Calculated properties

According to PBE, CaZnO2 (space group P3m1, No. 156) has a volume of 15.1 Å³ per atom. According to PBE, PdCoSi4 (space group R-3m, No. 166) has a volume of 14.5 Å³ per atom. At the PBE level, lautite (CuAsS) (space group Pnma) (-0.5% biaxial strain in the (010) plane) shows a volume of 20.0 Å³ per atom. In experiments on unstrained CuAsS (Pnma), the volume is 19.35 Å³/atom (298 K, diffraction). At the CHGNet 0.3.0 (machine-learned potential) level, InNbS4 (space group Cmmm, No. 65) (P = 8 GPa) shows a volume of 20.9 Å³ per atom.